Computed values

At the DFT (PBE) level, TaMoN2 (P-3m1, trigonal) shows a density of states within about 0.4 eV of the Fermi level of 0.426 states/eV per atom.
At the r2SCAN meta-GGA level, HfTaV4N6 (P3m1, trigonal) ((10-10) biaxial strain, ε = -0.8%) shows a density of states within about 0.4 eV of the Fermi level of 0.695 states/eV per atom, an energy relative to the unstrained cell of 2.066 meV/atom and a mean in-plane stress, positive in tension of -4.232 GPa.
At the DFT (PBEsol) level, ZnGaAl (R-3m, rhombohedral) shows an energy of formation of 0.04 eV per atom.
At the r²SCAN+rVV10 level, In2AlPSb2 (Imm2) (remark: doubtful: it includes the strain energy of another functional's geometry) shows an energy of formation of -0.24 eV per atom.
According to DFT (PBEsol), GaAl3O6 (R32, rhombohedral) has a volume of 8.9 Å³ per atom.
At the SevenNet-0 (machine-learned potential) level, PbTi2SiO8 (P3m1) (remark: without LO-TO splitting) shows a top optical phonon of 1018 cm⁻¹.
According to PET-OMat-S (machine-learned potential), Li3VS4 (P-43m) has a volume of 26.5 Å³ per atom.
According to DFT (PBEsol), tetragonal lanthanum oxyfluoride (P4/nmm, tetragonal) (uniaxially strained by -2.4% along [110]) has a lowest optical phonon at the zone centre (negative if imaginary) of 122.9 cm⁻¹, a mean electronic relative permittivity of 3.655 and a long-wavelength refractive index (mean over directions) of 1.912.
At the revTPSS level, hexagonal iron germanide (ISPIN = 1) shows a calculated band gap of 0.00 eV. Experiment gives FeGe (hexagonal kagome (CoSn type), P6/mmm) a band gap of 0 eV (metallic, no gap).
At the PBE+D3(BJ) level, 3R-MoSSe (R3m, rhombohedral) shows an energy of formation of -0.85 eV per atom.
According to PET-OMAD-S (machine-learned potential), α-Ta5Si3 (I4/mcm) (+0.8% biaxial strain in the (001) plane) has an energy relative to the unstrained cell of 2.482 meV/atom and a mean in-plane stress, positive in tension of 3.132 GPa.
According to DFT-LDA, Zn2ZrTiO6 (R3, rhombohedral) has a mean electron mass of 0.93 electron masses.